Q: What does PBEsol give for the (0001) α-quartz silicon dioxide surface (9.1 Å slab)?
A: The surface energy per unit area is 2.34 J/m².
Experiment gives SiO2 (quartz, P3121) a mean surface energy of 0.78 J/m² (powder).

Task: estimate the PET-OMat-S+D3(BJ) (machine-learned potential) result for As2S2Se (space group I41md) (remark: doubtful: it relaxed to a cell whose proportions differ from the given one's by over 8%).
Answer: enthalpy of formation 0.00 eV per atom

Q: What does LDA give for ZrSSe (space group R3m)?
A: The D(E) averaged from about 0.2 eV below to about 0.2 eV above EF is 0.189 states/eV per atom and the average Fermi velocity is 1.839 10⁵ m/s.

Task: estimate the r²SCAN result for a neutral As vacancy (site 2 of 5) in In6PAs5 (space group Cm) (36-atom cell).
Answer: calculated largest spacing between adjacent energy levels near the Fermi level 0.560 eV and calculated ε(lowest unoccupied) − ε(highest occupied) 0.000 eV

Q: What does r²SCAN give for a 2D sheet of Pb2TeSe (remark: doubtful: it includes the strain energy of another functional's geometry)?
A: The enthalpy of formation is -0.46 eV per atom.

Q: What does HSE06 give for a neutral arsenic-on-phosphorus antisite defect in Al2AsP (space group P-4m2) (calculated in a cell of 32 atoms)?
A: The calculated largest spacing between adjacent energy levels near the Fermi level is 1.957 eV and the calculated ε(lowest unoccupied) − ε(highest occupied) is 1.957 eV.

Q: What does PBEsol give for carbon-site arsenic (site 1 of 2) in Si2CGe (space group P3m1) (1 of 8 replaced)?
A: The cell parameter a is 3.516 Å, the c-axis length is 11.79 Å, the ⟨dNN⟩ (dopant site, 4-fold coordination) is 2.418 Å and the lattice volume change on a per-atom basis is 4.795 %.

Q: What does HSE06+D3(BJ)-ATM give for the (11-20) surface of CdHgSTe (space group R3m) (8.9 Å film)?
A: The E_vac − E_CBM is 4.22 eV.

Q: What does PBE give for RhCo2 (space group P-3m1)?
A: The enthalpy of formation is 0.07 eV per atom.

Task: estimate the PBE result for SnPb4MgSe4S2 (space group P2/m).
Answer: enthalpy of formation -0.62 eV per atom

Q: What does PBEsol give for A15 Nb3Ge (space group Pm-3n)?
A: The enthalpy of formation is -0.32 eV per atom.

Task: estimate the PBE result for zirconium bismuth arsenide (Zr5Bi3As) (space group P63/mcm).
Answer: D(E) averaged from about 0.4 eV below to about 0.4 eV above EF 0.616 states/eV per atom

Task: estimate the SCAN result for SiGeC2 (space group P-4m2) (remark: doubtful: it includes the strain energy of another functional's geometry).
Answer: enthalpy of formation 0.04 eV per atom

Q: What does r²SCAN give for a neutral vacant zinc site (site 1 of 2) in magnesium cadmium zinc oxide (Mg2CdZn2O5) (space group Cm) (30-site supercell, all Δμ = 0 relative to the elemental phases)?
A: The formation energy is 6.42 eV.

Q: What does PBEsol give for the (001) surface of Pd4S (space group P-421c) (5.5 Å film)?
A: The calculated VBM–CBM gap is 0.00 eV.

Task: estimate the r²SCAN result for the (100) tetragonal zirconium oxysulfide surface (space group P4/nmm) (5.4 Å slab).
Answer: average nearest-neighbour interatomic distance 2.279 Å, slab thickness between the outermost nuclei 4.976 Å and shortest interatomic distance 2.017 Å

Task: estimate the MACE-MPA-0 (machine-learned potential) result for NbTaLiNaS6 (space group R3) (remark: doubtful: the cell and its end members may not have kept one structure).
Answer: E_mix (ref. Li2TaNbS6 and Na2TaNbS6, both R3) 7.995 meV/atom

Task: estimate the PW91 result for the (110) surface plane of PbBi intermetallic (space group P4/mmm) (15.0 Å slab).
Answer: work function φ 3.98 eV

Task: estimate the PBE+D3(BJ) result for the (010) surface plane of Sb2Te3 (antimony tritelluride) (space group Immm) (12.5 Å slab).
Answer: work function φ 4.11 eV
When Sb2Te3 (R-3m) is measured, the work function is 4.45 eV (bulk material value).

Task: estimate the PBE result for lithium magnesium hydride (LiMgH3) (space group R3c).
Answer: volume 9.5 Å³/atom

Q: What does PBE give for tantalum-site titanium in TaNbCo6 intermetallic (space group P4/mmm) (1 of 4 replaced)?
A: The D(E) averaged from about 0.4 eV below to about 0.4 eV above EF is 1.129 states/eV per atom.

Task: estimate the LDA result for the (10-10) Na3As-type sodium antimonide surface (4.6 Å slab).
Answer: IP 3.02 eV
Measurements on Na3Sb (P63/mmc) find an ionisation energy of 3.1 eV (film, photoelectric threshold energy, photoemission threshold).

Task: estimate the PBEsol result for the (110) surface of CsI (space group Fm-3m) (13.9 Å film).
Answer: IP 5.14 eV
Experiment gives CsI (Pm-3m) an ionisation energy of 6.45 eV (photoelectric threshold).

Task: estimate the HSE06 result for WSSe (space group R3m).
Answer: calculated VBM–CBM gap 1.35 eV
Experiment gives WSSe (R3m) an optical gap of 1.84 eV (film, 1 layer, photoluminescence band centre).